{"formula": "InSbTe₃", "sg": "#160", "xc": "DFT (LDA)", "formation energy [eV per atom]": -0.20}
{"formula": "RbK₂Mn₂F₇", "sg": "#139", "xc": "MACE-MPA-0 (machine-learned potential)", "remark": "not the ground state", "volume [Å³ per atom]": 17.1}
{"formula": "KCr₃O₈", "sg": "#12", "xc": "DFT-PBE", "electron effective mass [electron masses]": 1.12}
{"formula": "YInAlN3", "sg": "P21", "xc": "PBE0", "calculated smallest direct gap [eV]": 4.059}
{"formula": "LaIn3", "sg": "Pm-3m", "case": "on the lattice of LuIn3", "xc": "DFT-PBEsol", "remark": "doubtful", "density of states within about 0.2 eV of the Fermi level [states/eV per atom]": 0.511, "mean Fermi velocity [10⁵ m/s]": 5.863}
{"formula": "MoVB₂", "sg": "#109", "xc": "DFT (LDA)", "density of states within about 0.2 eV of the Fermi level [states/eV per atom]": 0.441}
{"formula": "Ti₂AgAl", "sg": "#123", "case": "using the Ti₂RuAl cell parameters", "xc": "DFT (LDA)", "density of states within about 0.2 eV of the Fermi level [states/eV per atom]": 1.189, "mean Fermi velocity [10⁵ m/s]": 1.736}
{"formula": "TiSiC₂", "sg": "#8", "case": "2 GPa", "xc": "HSEsol", "calculated band gap [eV]": 1.65}
{"formula": "cubic CsPbBr3", "sg": "Pm-3m", "case": "+3.6% shear strain between [110] and [001]", "xc": "HSE06@PBE", "calculated smallest direct gap [eV]": 1.889}
{"formula": "Cs₆CoZnCl₁₀", "sg": "#121", "case": "1.5 GPa", "xc": "DFT-PBEsol", "largest spin moment on one atom [μB]": 2.300}
{"formula": "SrB12Si", "sg": "P4/mmm", "xc": "DFT-PBEsol", "formation energy [eV per atom]": 0.02}
{"formula": "β-beryllium", "xc": "DFT-PBEsol", "volume [Å³ per atom]": 7.8, "measured": "Be (P63/mmc): volume = 8.11 Å³/atom (diffraction)"}
{"formula": "Ta₂NbTiN₄", "sg": "#156", "case": "(0001) in-plane biaxial strain of +1%, no out-of-plane cell relaxation", "xc": "DFT-PBEsol", "mean distance to the nearest neighbour [Å]": 2.179, "shortest distance from Ti to its first shell of neighbours [Å]": 2.149, "longest distance from Ti to its first shell of neighbours [Å]": 2.171}
{"formula": "β-Ag₈SnSe₆", "case": "shear strain of +5.4% between the [010] and [001] directions", "xc": "DFT-PBEsol", "remark": "doubtful: the gap is so narrow that the bands may be crossed or inverted", "calculated smallest direct gap [eV]": 0.125, "measured": "unstrained Ag8SnSe6 (Pmn21): band gap = 0.8 eV (powder, optical absorption)"}
{"formula": "lanthanum sesquiselenide (La₂Se₃)", "sg": "#166", "xc": "DFT (LDA)", "volume [Å³ per atom]": 31.3}
{"formula": "WGeSi", "sg": "#8", "case": "[100] axis strained uniaxially by -1.2%", "xc": "SevenNet-l3i5 (machine-learned potential)", "volume [Å³ per atom]": 14.4}
{"formula": "ScGaO₃", "sg": "#140", "xc": "DFT-PBE", "density [g/cm³]": 5.067, "mean distance to the nearest neighbour [Å]": 1.986, "lattice constant a [Å]": 5.383, "lattice constant c [Å]": 7.359, "mean distance from the Ga site to its 6 nearest neighbours [Å]": 1.957}
{"formula": "CrMoB₂", "sg": "#119", "xc": "DFT-PBEsol", "density [g/cm³]": 7.640, "mean distance to the nearest neighbour [Å]": 2.017, "lattice constant a [Å]": 3.010, "lattice constant c [Å]": 16.27, "mean distance from the Cr site to its 7 nearest neighbours [Å]": 2.194}
{"formula": "SnGeSi₂O₈", "sg": "#6", "case": "+2% (001) biaxial strain", "xc": "DFT-PBEsol", "energy relative to the unstrained cell [meV/atom]": 8.430, "mean in-plane stress, positive in tension [GPa]": 7.482}
{"formula": "Cd3HgO4", "sg": "Pm-3m", "xc": "DFT-PBE", "formation energy [eV per atom]": -0.79}
{"formula": "disilicon dinitride oxide (Si₂N₂O)", "sg": "#36", "case": "[001] axis strained uniaxially by -1%", "xc": "DFT-PBEsol", "lowest optical phonon at the zone centre (negative if imaginary) [cm⁻¹]": 183.8, "mean electronic relative permittivity": 3.397, "long-wavelength refractive index (mean over directions)": 1.843, "measured": "unstrained Si2N2O (sinoite, Cmc21): refractive index = 1.855 (at 589 nm, middle principal value)"}
{"formula": "2H-copper(I) aluminate", "xc": "PET-OMat-S (machine-learned potential)", "lowest optical phonon at the zone centre (negative if imaginary) [cm⁻¹]": 67.30}
{"formula": "Sn₂GeSi", "sg": "#115", "xc": "DFT (LDA)", "remark": "doubtful: the k-mesh, or the interpolation on it, may be too coarse; without LO-TO splitting", "highest zone-center phonon [cm⁻¹]": 329}
{"formula": "InGaAsBi", "sg": "R3m", "xc": "hybrid DFT (HSE06)", "calculated band gap [eV]": 0.00}